DFT results

Hf2ZrRu3Co3Al3 in Imm2, orthorhombic; HSE06 hybrid DFT; average volume per atom: 14.3 Å^3/atom
TaPd5Ag2 in Fmmm, orthorhombic; MACE-MPA-0 (machine-learned potential); average volume per atom: 16.1 Å^3/atom
BaSr5N3H3 in P31m; r2SCAN meta-GGA; average volume per atom: 20.2 Å^3/atom
ScNbGe in P4/nmm, tetragonal; AM05; average volume per atom: 18.5 Å^3/atom
Hf2Te in C2/m, monoclinic; r2SCAN meta-GGA; average volume per atom: 24.1 Å^3/atom
orthorhombic AgInSe2; DFT (PBEsol); average volume per atom: 27.3 Å^3/atom; vs experiment: AgInSe2 (I-42d): volume = 27.27 Å³/atom (diffraction)
SnGe6S5Te2 in Imm2, orthorhombic; r2SCAN meta-GGA; average volume per atom: 23.9 Å^3/atom
ordered NaBr0.25Cl0.75 in Pm-3m, cubic; rev-vdW-DF2; average volume per atom: 23.1 Å^3/atom
Ti2Mo2N3 in I4/mmm, tetragonal; r2SCAN meta-GGA; average volume per atom: 10.7 Å^3/atom
Ba2Sn3PbTe6 in Cm, monoclinic; DFT (PBEsol); average volume per atom: 35.1 Å^3/atom
ScZr4In5 in P4/mmm; DFT (PBEsol); average volume per atom: 21.3 Å^3/atom
Ni2Se3 in R-3, rhombohedral; DFT (PBEsol); average volume per atom: 16.6 Å^3/atom
GaAl2Se3 in C2/m, monoclinic; rev-vdW-DF2; average volume per atom: 25.1 Å^3/atom
ordered Hg0.4Zn0.6S in Imm2, orthorhombic; DFT (PBEsol); average volume per atom: 21.4 Å^3/atom
Y2O3 in R-3c, rhombohedral; DFT (PBEsol); average volume per atom: 14.3 Å^3/atom; vs experiment: Y2O3 (Ia-3): volume = 15.07 Å³/atom (298 K, diffraction)
Pt2Cu in Pnma, orthorhombic; MEAM (force field); average volume per atom: 14.2 Å^3/atom
AgAuCu4I4Br4 in Imm2; PET-OMat-S (machine-learned potential); average volume per atom: 30.4 Å^3/atom
ordered CaRhFeAs1.5P0.5 in C2, monoclinic; SevenNet-l3i5 (machine-learned potential); average volume per atom: 16.7 Å^3/atom
Nb3AgHg in Fmm2; PET-MAD-S 1.6 (machine-learned potential); average volume per atom: 18.4 Å^3/atom
WC-type ZrSe in P-6m2, hexagonal; DFT (PBEsol); average volume per atom: 19.5 Å^3/atom
NpO in Fm-3m, cubic; r2SCAN meta-GGA; average volume per atom: 14.7 Å^3/atom
In5AlP6 in Pm, monoclinic; PET-OMat-S (machine-learned potential); average volume per atom: 25.4 Å^3/atom
PtAlO4 in Pmmm, orthorhombic; BEEF-vdW; average volume per atom: 10.4 Å^3/atom
Cs2AgAuBr3Cl3 in Fmm2, orthorhombic; MACE-MPA-0 (machine-learned potential); average volume per atom: 34.5 Å^3/atom
ordered CoSeBr0.75Cl0.25 in P1, triclinic; rVV10 (remark: doubtful: it relaxed to a cell whose proportions differ from the given one's by over 8%); average volume per atom: 20.7 Å^3/atom
Au4Ga3 in Fmm2, orthorhombic; DFT (PBEsol); average volume per atom: 17.0 Å^3/atom
Ti2TaAl3 in Cmmm, orthorhombic; r2SCAN meta-GGA; average volume per atom: 16.2 Å^3/atom
La3PdPtGe2 in C2/c, monoclinic; PET-MAD-S 1.6 (machine-learned potential); average volume per atom: 25.3 Å^3/atom
Mg5Rh6Si in Cmmm, orthorhombic; SevenNet-0 (machine-learned potential); average volume per atom: 14.7 Å^3/atom
In2Ga6As6BiP in Pm, monoclinic; r2SCAN meta-GGA; average volume per atom: 24.9 Å^3/atom
IrRh8 in I4/mmm; r2SCAN meta-GGA; average volume per atom: 13.8 Å^3/atom
NbCu2 in I4/mmm, tetragonal; DFT (PBEsol); average volume per atom: 13.4 Å^3/atom